- alpha-tungsten: revTPSS unit-cell edge length a 3.151 Å [experimental value: a = 3.165 Å (cubic, 293 K, asymmetric X-ray film method)]
- YCrO4 (I41/amd): BLYP unit-cell edge length a 7.234 Å, unit-cell edge length c 6.339 Å [experimental value: a = 7.089, c = 6.281 Å (zircon, 300 K, powder XRD)]
- brannerite-type magnesium metavanadate: r2SCAN0 unit-cell edge length a 9.242 Å, b-axis lattice constant 3.436 Å, unit-cell edge length c 6.762 Å, β 109.73 degrees [experimental value: a = 9.28, b = 3.501, c = 6.731 Å (powder, X-ray diffraction, on the paper's own axes)]
- LaIr3 (R-3m): optB88-vdW unit-cell edge length a 5.415 Å, unit-cell edge length c 26.732 Å [experimental value: a = 5.32, c = 26.34 Å (rhombohedral PuNi3 type, hexagonal setting, diffraction)]
- monoclinic Li2ZnSnSe4 (Pc, #7): DFT-r2SCAN unit-cell edge length a 6.732 Å, b-axis lattice constant 7.068 Å, unit-cell edge length c 10.738 Å, β 128.78 degrees [experimental value: a = 6.685, b = 7.03 Å (single crystal, 296 K, single-crystal X-ray diffraction, on the paper's own axes)]
- monoclinic tungsten dioxide: DFT-r2SCAN unit-cell edge length a 5.567 Å, b-axis lattice constant 4.913 Å, unit-cell edge length c 5.677 Å, β 120.75 degrees [experimental value: a = 5.557, b = 4.899 Å (single crystal, 104 K, synchrotron single-crystal X-ray diffraction, on the paper's own axes)]
- monoclinic Na6Si3OS8 (P21/c, #14): BEEF-vdW unit-cell edge length a 6.873 Å, b-axis lattice constant 14.434 Å, unit-cell edge length c 17.622 Å, β 111.17 degrees
- orthorhombic strontium hafnate (Pnma, #62): DFT-HSE06 unit-cell edge length a 5.788 Å, b-axis lattice constant 8.150 Å, unit-cell edge length c 5.753 Å [experimental value: a = 4.069 Å (perovskite, pseudocubic cell, on the paper's own axes)]
- tetragonal Hf3Ge2 (P4/mbm, #127): AM05 unit-cell edge length a 7.078 Å, unit-cell edge length c 3.645 Å [experimental value: a = 7.06, c = 3.72 Å (U3Si2 type)]
- L10 iron platinum: PBE+D3 unit-cell edge length a 2.727 Å, unit-cell edge length c 3.638 Å [experimental value: a = 2.722, c = 3.7 Å]
- FeB-type MnB (Pnma): BLYP unit-cell edge length a 5.549 Å, b-axis lattice constant 2.999 Å, unit-cell edge length c 4.157 Å [experimental value: a = 5.539, b = 2.962, c = 4.127 Å (single crystal, 295 K, single-crystal X-ray diffraction, on the paper's own axes)]
- HfAu2 (I4/mmm): DFT-PBEsol unit-cell edge length a 3.526 Å, unit-cell edge length c 8.668 Å [experimental value: a = 3.52 Å (MoSi2 type)]
- cubic Cs (cesium) (Fm-3m, #225): DFT (LDA) unit-cell edge length a 7.278 Å
- benitoite-type BaTiSi3O9: PBE0 unit-cell edge length a 6.649 Å, unit-cell edge length c 9.784 Å [experimental value: a = 6.61, c = 9.72 Å (benitoite)]
- tetragonal LaB4 (lanthanum tetraboride) (P4/mbm, #127): PBE0 unit-cell edge length a 7.293 Å, unit-cell edge length c 4.170 Å [experimental value: a = 7.323, c = 4.181 Å (tetragonal)]
- Ag2MoI4O14 (C2/c): AM05 unit-cell edge length a 12.378 Å, b-axis lattice constant 5.753 Å, unit-cell edge length c 17.474 Å, β 98.43 degrees
- scheelite-type SrMoO4 (I41/a): RPBE unit-cell edge length a 5.545 Å, unit-cell edge length c 12.484 Å [experimental value: a = 5.36, c = 11.94 Å (scheelite)]
- WCl6 (R-3): r2SCAN+D4 unit-cell edge length a 6.127 Å, unit-cell edge length c 16.790 Å [experimental value: a = 6.1, c = 16.71 Å (α)]
- rhombohedral AsI3 (arsenic triiodide) (R-3, #148): DFT-r2SCAN unit-cell edge length a 7.349 Å, unit-cell edge length c 21.618 Å [experimental value: a = 7.19, c = 21.38 Å (DO5)]
- cubic Sr (strontium) (Fm-3m, #225): r2SCAN+rVV10 unit-cell edge length a 6.080 Å [experimental value: a = 6.08 Å (fcc)]
- CuP2 (P21/c): optB86b-vdW unit-cell edge length a 5.787 Å, b-axis lattice constant 4.813 Å, unit-cell edge length c 7.514 Å, β 112.67 degrees [experimental value: a = 5.8, b = 4.806, c = 7.526 Å (X-ray diffraction, on the paper's own axes)]
- orthorhombic CsBi3Se5 (Pnma, #62): HSEsol unit-cell edge length a 22.648 Å, b-axis lattice constant 4.124 Å, unit-cell edge length c 12.324 Å [experimental value: a = 22.74, b = 4.171, c = 12.472 Å (293 K, diffraction, on the paper's own axes)]
- alpha-quartz-type GaAsO4 (P3121): HSE06+D3 unit-cell edge length a 4.970 Å, unit-cell edge length c 11.389 Å [experimental value: a = 4.986, c = 11.375 Å (173 K, diffraction)]
- orthorhombic CsYCdSe3 (Cmcm, #63): DFT-r2SCAN unit-cell edge length a 4.279 Å, b-axis lattice constant 16.152 Å [experimental value: a = 4.239, b = 15.819, c = 11.064 Å (153 K, diffraction, on the paper's own axes)]